DFT results

trigonal CaCuSn (space group P31m), neutral calcium vacancy defect (Vac_Ca), 27-atom host supercell | HSE06 | density of electronic states g(E) within roughly 0.4 eV on either side of the Fermi level 0.395 states/eV per atom
half-Heusler lithium magnesium nitride(110), 7.0 Å thick | TASK | theoretical electronic band gap 2.7 eV [observed: bulk LiMgN (alloy, Fm-3m): band gap = 3.2 eV (photoacoustic spectroscopy)]
SrPtGe (space group P213), (001) surface, 13.2 Å film | HSE06 | E_vac − E_F 3.3 eV
hexagonal MgZr6Sn (space group P-6m2) | rSCAN | density of electronic states g(E) within roughly 0.4 eV on either side of the Fermi level 0.854 states/eV per atom
Li5NbO5 (space group C2/c) | DD-RSH-CAM | theoretical widest DOS gap near the Fermi level E_F 7.522 eV | theoretical E_LUMO − E_HOMO 7.522 eV
orthorhombic MnFe2Ga(010) (space group Immm), 4.0 Å thick | HISS | density of electronic states g(E) within roughly 0.2 eV on either side of the Fermi level 0.305 states/eV per atom | spin polarisation in the vicinity of the Fermi level 23.77 % | maximum site-projected spin moment 4.231 μ_B
tetragonal Ba2SrMg(110) (space group P4mm), 15.0 Å thick | BEEF-vdW | density of electronic states g(E) within roughly 0.2 eV on either side of the Fermi level 1.454 states/eV per atom
hexagonal LaCuGa(10-10) (space group P-62m), 18.2 Å thick | r2SCAN | density of electronic states g(E) within roughly 0.2 eV on either side of the Fermi level 0.657 states/eV per atom
hexagonal YPd2Al (space group P63/mmc), cadmium dopant on an aluminum site (Cd_Al), 1 out of 8 | r²SCAN+rVV10 | substitution energy 0.9 eV
monoclinic ordered Ga0.2Al0.8P0.8As0.2(010) (space group Cm), 7.8 Å thick | TM | E_vac − E_CBM 4.3 eV
orthorhombic V3W3Cr2 (space group Immm) | HSE06 | theoretical electronic band gap 0.0 eV
tetragonal Ir3InAl2(110) (space group P4/mmm), 6.3 Å thick | MS1 | density of electronic states g(E) within roughly 0.2 eV on either side of the Fermi level 0.676 states/eV per atom
monoclinic WMoVSe6 (space group Cm) | r²SCAN+D3(BJ) | cell volume per atom 20 Å³/atom
monoclinic InAlTe3(100) (space group P21/c), 12.4 Å thick | r2SCAN | average distance from each atom to its closest neighbor 2.654 Å | slab thickness between the outermost nuclei 12.44 Å | shortest interatomic distance 2.584 Å
orthorhombic TiTaW2Co12 (space group Amm2), hafnium dopant on a tungsten site (Hf_W) (site 1 of 2), 1 out of 4 | HSE06 | substitution energy -1.4 eV
tetragonal HfPt2Ag (space group P4/mmm), neutral platinum-on-hafnium antisite defect (Pt_Hf), 32-atom supercell, elemental reference states | PBEsol | energy of formation 2.9 eV